{"formula": "WMoS2Se2", "sg": "P2/m", "xc": "HISS+SOC", "computed bandgap [eV]": 1.44, "experimental value": "WMoS2Se2 (alloy, P63/mmc): optical gap 1.74 eV (nanostructure, UV-Vis absorbance)"}
{"formula": "InGa2P2As", "sg": "P3m1", "case": "Se(As) (site 2 of 2), 1 in 6", "xc": "GAM", "remark": "doubtful", "substitution energy [eV]": 0.29}
{"formula": "β-CeZnPO", "case": "neutral V(P), 32-atom cell", "xc": "DFT-PBEsol", "mean density of states in a window of roughly ±0.4 eV centred on EF [states/eV per atom]": 1.653, "spin polarization around the Fermi energy [%]": 69.27, "net magnetic moment of the simulation cell (spin only) [Bohr magnetons]": 7.593, "maximum local spin moment [Bohr magnetons]": 0.731}
{"formula": "TaRuCu2", "sg": "I4/mmm", "case": "(100) face, 3.6 Å film", "xc": "r2SCAN+SOC", "surface energy per unit area [J/m²]": 2.30}
{"formula": "HfSnSSe3", "sg": "P3m1", "case": "neutral V(Se) (site 1 of 6), 36-atom cell, from the pure elements", "xc": "rVV10", "defect formation enthalpy ΔHf [eV]": 0.93}
{"formula": "InAl2NAs2", "sg": "I-4m2", "case": "neutral N vacancy, 30-atom cell", "xc": "DFT-r2SCAN", "average outward breathing displacement of the defect's nearest neighbours [Å]": 0.243, "max. displacement of host atoms [Å]": 0.285}
{"formula": "InGa5N5As", "sg": "Cm", "case": "Sn substituting for Ga (site 2 of 5), 1 in 15", "xc": "r2SCAN+D3(BJ)+SOC", "mean density of states in a window of roughly ±0.4 eV centred on EF [states/eV per atom]": 0.068}
{"formula": "CoO8Cl2", "case": "Br(Cl) in a sheet, 1 in 6", "xc": "DFT-HSE06", "remark": "doubtful", "electron affinity χ [eV]": 4.70}
{"formula": "Mo3Co3Al2", "sg": "R32", "case": "Si(Al), 1 in 8", "xc": "MACE-MPA-0 (machine-learned potential)", "substitution energy [eV]": -0.03}
{"formula": "HfAg3", "sg": "P4/nmm", "case": "(100) face, 9.6 Å film", "xc": "DFT-PBEsol", "mean density of states in a window of roughly ±0.2 eV centred on EF [states/eV per atom]": 0.459}
{"formula": "Cu2SnTe3", "sg": "Imm2", "case": "(100) face, 8.6 Å film", "xc": "DFT-r2SCAN", "computed bandgap [eV]": 0.00}
{"formula": "CaLa4Au5", "case": "(110) slab, about 10 Å thick ({110} on the underlying cubic axes), with Li for the outermost Ca", "xc": "DFT-PBEsol", "mean distance to the closest neighbouring atom [Å]": 2.967, "separation of the outermost nuclei along the surface normal [Å]": 8.093, "substituent–host NN distance in the slab [Å]": 2.720}
{"formula": "ZrTiMoPd", "sg": "F-43m", "case": "(110) surface, 6.8 Å film", "xc": "DFT-HSE06", "remark": "doubtful: it includes the strain energy of another functional's geometry", "surface energy per unit area [J/m²]": 2.22}
{"formula": "Ba3Pb5O8", "sg": "I4mm", "xc": "r2SCAN+D3(BJ)", "formation enthalpy [eV atom⁻¹]": -1.85}
{"formula": "InBiTe", "sg": "Pnma", "case": "(010) face, 8.9 Å film", "xc": "DFT-HSE06", "electron affinity χ [eV]": 4.21}
{"formula": "Pd3Cu13", "sg": "Amm2", "case": "neutral B(i), 32-atom cell", "xc": "HSE12", "mean density of states in a window of roughly ±0.4 eV centred on EF [states/eV per atom]": 0.180}